Calculations on Ru2Ni2GeSi [P4mm] with MACE-MPA-0 (machine-learned potential) yield a volume of 12.6 Å³ per atom.

With PET-OMat-S+D3(BJ) (machine-learned potential), we obtain for KCd2AlS4 [I-42m] a shear modulus (Hill average) of 14.41 GPa, a Young's modulus (Hill average) of 38.72 GPa, an elastic constant C11 of 97.57 GPa, an elastic constant C12 of 52.44 GPa, an elastic constant C13 of 35.38 GPa and an elastic constant C33 of 30.61 GPa.

With PBEsol+DMFT, we obtain for Ru2NiAl3 [P4/mmm] a theoretical band gap of 0.00 eV.

Calculations on post-perovskite magnesium metagermanate with MACE-MPA-0+D3(BJ) (machine-learned potential) yield a volume of 9.2 Å³ per atom. In the lab, MgGeO3 (C2/c) shows a volume of 10.88 Å³/atom (293 K, diffraction).

Calculations on Lu3Y2GaN6 [P-6m2] with GAM yield an electron effective mass of 0.33 electron masses.

With r2SCAN+D3(BJ)-ATM+SOC, we obtain for Zr4CN2 [I-4m2] a volume of 14.1 Å³ per atom.

Calculations on WRu3N4 [P3m1] with MS0 yield a density of states within about 0.2 eV of the Fermi level of 0.491 states/eV per atom.

Calculations on FeGa2Si [P63/mmc] (-3.6% biaxial strain in the (0001) plane) with PBEsol yield a density of states within about 0.2 eV of the Fermi level of 0.423 states/eV per atom, an energy relative to the unstrained cell of 42.23 meV/atom and a mean in-plane stress, positive in tension of -15.28 GPa.

With HSE06, we obtain for InNi2Si2 [I4/mmm] (at the lattice parameters of MgNi2Si2) a density of states within about 0.2 eV of the Fermi level of 0.421 states/eV per atom.

With SevenNet-0 (machine-learned potential), we obtain for InAl3P2Sb2 [Cm] ((001)-plane biaxial strain: -1%) an energy relative to the unstrained cell of 1.312 meV/atom and a mean in-plane stress, positive in tension of -0.795 GPa.

Calculations on KAgF2 [R-3m] with r²SCAN yield a volume of 20.9 Å³ per atom.

Calculations on Sc2PbSnO6 [R3] ((0001)-plane biaxial strain: +3%, cell clamped out of plane) with HSE06 yield a theoretical band gap of 3.47 eV.

With r²SCAN, we obtain for W3Te4 [P6_3/m] (under uniaxial strain of +3% in the [1-100] direction) a lowest optical phonon at the zone centre (negative if imaginary) of 34.97 cm⁻¹.

With HSE06, we obtain for MnPt5 [Cmmm] a longitudinal speed of sound in a polycrystal of 4.360 km/s, a transverse speed of sound in a polycrystal of 2.233 km/s and an elastic Debye temperature of 301.2 K.

With PBEsol, we obtain for Au2Cu2InSn [I4mm] (remark: without LO-TO splitting) a highest zone-center phonon of 181 cm⁻¹.

Calculations on Zr6CuSi2 [P-62m] with PBEsol (remark: doubtful: the average over energy may be far from the value at the Fermi level itself, and can even change the other way) yield a density of states within about 0.2 eV of the Fermi level of 1.089 states/eV per atom.

With HSE06, we obtain for hexagonal close-packed barium (input structure: Cmcm, No. 63) a theoretical band gap of 0.00 eV. Experiment gives Ba (Im-3m) a band gap of 0 eV (a metal, no gap).

Calculations on GaAl4P5 [I-4m2] with PBEsol (remark: doubtful) yield an electron effective mass of 0.33 electron masses.

Calculations on Cu8SnSi [P4/m] with r2SCAN+SOC yield a volume of 12.5 Å³ per atom.

With SCAN+rVV10, we obtain for Ag4TeSe [P4mm] a volume of 25.1 Å³ per atom.

With PET-OMat-S (machine-learned potential), we obtain for MoCo2B2 [I4/mmm] an elastic constant C44 of 165.7 GPa, a Poisson's ratio (Hill average) of 0.268, a longitudinal speed of sound in a polycrystal of 7.613 km/s, a transverse speed of sound in a polycrystal of 4.286 km/s and an elastic Debye temperature of 674.4 K.

With PBEsol, we obtain for B3 beryllium selenide ((110)-plane biaxial strain: +0.8%) a volume of 17.1 Å³ per atom.

Calculations on MnAu2Ga [Fm-3m] with HSE06 yield a magnetic moment of 1.11 μB per atom.

Calculations on Sr8PtAu [C2/m] with MS-B86bl yield a formation energy of -0.35 eV per atom.